DFT results

Q: What does GGA-PBE give for HgB₂TiO₆ (#148) (ε_biax = +1.5% in the (0001) plane)?
A: The theoretical smallest direct gap is 2.308 eV.

Task: estimate the r2SCAN meta-GGA result for ordered Hf₀.₃₇₅Ti₀.₆₂₅Si (#25) (at 5 GPa).
Answer: density of states within about 0.4 eV of the Fermi level 0.453 states/eV per atom

Q: What does r2SCAN meta-GGA give for CuIn (#166) (at 20 GPa)?
A: The volume is 15.1 Å³/atom.

Task: estimate the vdW-DF-C09 result for Hf₂ZrSSe₅ (#156) (ε_biax = -0.8% in the (0001) plane).
Answer: energy relative to the unstrained cell 1.408 meV/atom and mean in-plane stress, positive in tension -1.189 GPa

Task: estimate the r2SCAN meta-GGA result for Ag5CuSn2 (Pm) (+1% uniaxial strain along [010]).
Answer: longest distance from Cu to its first shell of neighbours 3.073 Å and mean transverse strain -0.392 %

Task: estimate the HSE06 hybrid DFT result for WMoS₂Se₂ (#6) (ε_biax = -1% in the (001) plane).
Answer: theoretical smallest direct gap 1.645 eV
Measurements on WMoS2Se2 (alloy, P63/mmc) find an optical gap of 1.74 eV (nanostructure, UV-Vis absorbance).

Task: estimate the GGA-PBE result for SmMnB₄ (#55).
Answer: volume 10.0 Å³/atom
When it is measured, the volume is 10.02 Å³/atom (diffraction).

Q: What does HSE06@PBE give for Y₂GeSiO₇ (#8) (at the lattice parameters of La₂GeSiO₇)?
A: The theoretical band gap is 5.39 eV.

Q: What does GGA-PBE give for ordered Ge₀.₄Si₀.₆C (#8)?
A: The density is 4.311 g/cm³, the mean distance to the nearest neighbour is 1.912 Å, the lattice constant a is 10.48 Å, the lattice constant b is 3.161 Å, the lattice constant c is 7.742 Å and the β of the conventional cell is 119.5 °.

Task: estimate the DFT-LDA result for Sn₂ZrTiO₆ (#99).
Answer: theoretical smallest direct gap 1.544 eV

Task: estimate the GFN1-xTB (tight binding) result for CuAu-ordered GaAlAs2 (P-4m2).
Answer: volume 22.8 Å³/atom

Task: estimate the GGA-PBEsol result for ordered Si₀.₅Sn₀.₅ (#8) (ε_biax = +2% in the (100) plane).
Answer: lattice constant a 13.93 Å, lattice constant b 4.299 Å, lattice constant c 7.485 Å, density 4.421 g/cm³, mean distance to the nearest neighbour 2.501 Å and shortest distance from Si to its first shell of neighbours 2.358 Å

Q: What does rev-vdW-DF2 give for GeBi₄Te₇ (#164)?
A: The formation energy is -0.21 eV/atom.
In the lab, it shows a formation enthalpy of -231.7 kJ/mol (298 K, EMF).

Q: What does DFT-LDA give for ordered Ga₀.₅Al₀.₅Sb (#160) (uniaxially strained by -2.25% along [0001], zero transverse strain)?
A: The lowest optical phonon at the zone centre (negative if imaginary) is 43.07 cm⁻¹.

Q: What does GGA-PBE give for antifluorite Ir₂P?
A: The formation energy is -0.37 eV/atom.

Q: What does PET-OMat-S (machine-learned potential) give for MnGeO₃ (#161)?
A: The shear modulus (Hill average) is 90.48 GPa, the Young's modulus (Hill average) is 229.6 GPa, the elastic constant C11 is 329.4 GPa, the elastic constant C12 is 139.1 GPa, the elastic constant C13 is 80.86 GPa and the elastic constant C33 is 254.5 GPa.

Q: What does PBE+D3(BJ) give for BaSrF₂Cl₂ (#74)?
A: The theoretical band gap is 5.65 eV.

Task: estimate the GGA-PBEsol result for BiSb (#13) (ε_biax = -1% in the (001) plane).
Answer: longest distance from Sb to its first shell of neighbours 3.511 Å and strain normal to the (001) plane 0.081 %

Task: estimate the rev-vdW-DF2 result for InGa3S4 (P3m1) (+2% biaxial strain in the (0001) plane).
Answer: volume 23.6 Å³/atom

Q: What does PET-OMAD-S (machine-learned potential) give for In₅Cl₉ (#167) (ε_biax = +2.4% in the (0001) plane)?
A: The energy relative to the unstrained cell is 3.038 meV/atom and the mean in-plane stress, positive in tension is 0.712 GPa.

Q: What does SevenNet-0 (machine-learned potential) give for V₄GaTe₈ (#216)?
A: The formation energy is -0.35 eV/atom.

Task: estimate the PBE+D3(BJ) result for tetragonal BiOBr (ε_biax = +2.4% in the (001) plane).
Answer: lattice constant a 4.031 Å, lattice constant c 7.781 Å, density 8.009 g/cm³, mean distance to the nearest neighbour 2.645 Å, shortest distance from Br to its first shell of neighbours 3.215 Å and longest distance from Br to its first shell of neighbours 4.031 Å
In the lab, unstrained BiOBr (tetragonal, P4/nmm) shows a = 3.928, c = 8.116 Å and a density of 8.082 g/cm³ (288 K).

Task: estimate the GGA-PBE result for Pr₃Co₉Pb₃Si₂ (#189).
Answer: formation energy -0.06 eV/atom

Task: estimate the GGA-PBEsol result for Sc4YN5 (I4/mmm).
Answer: lattice constant a 3.232 Å, lattice constant c 22.74 Å, density 4.737 g/cm³, mean distance to the nearest neighbour 2.213 Å, shortest distance from N to its first shell of neighbours 2.194 Å and longest distance from N to its first shell of neighbours 2.384 Å

Q: What does PBE0@PBE give for CdSnO₃ (#12) (ε_biax = -2.4% in the (100) plane)?
A: The theoretical band gap is 2.89 eV.
As measured, unstrained CdSnO3 (perovskite) has a band gap of 3.0 eV.

Q: What does PET-OMAD-S (machine-learned potential) give for In3Al2As2Sb3 (R3m)?
A: The lowest optical phonon at the zone centre (negative if imaginary) is 27.73 cm⁻¹.

Task: estimate the GGA-PBEsol result for C5Si7 (P3m1) (at 4.5 GPa) (remark: doubtful: the k-mesh, or the interpolation on it, may be too coarse).
Answer: density of states within about 0.4 eV of the Fermi level 0.209 states/eV per atom

Task: estimate the DFT-LDA result for LuTaO₄ (#115).
Answer: hole mass (harmonic mean over directions) 1.526 m_e

Task: estimate the GGA-PBE result for TaCu₂Al (#99).
Answer: lowest optical phonon at the zone centre (negative if imaginary) 117.4 cm⁻¹

Task: estimate the PBE0 result for ClF₃ (#36).
Answer: theoretical band gap 5.43 eV

Task: estimate the EAM (force field) result for NiAgCu₂ (#3) (ε_biax = +3% in the (001) plane).
Answer: volume 13.7 Å³/atom

Task: estimate the PBE+D3(BJ) result for AlBNP (P-6m2) (-2.4% biaxial strain in the (0001) plane) (remark: doubtful).
Answer: mean electronic relative permittivity 11.64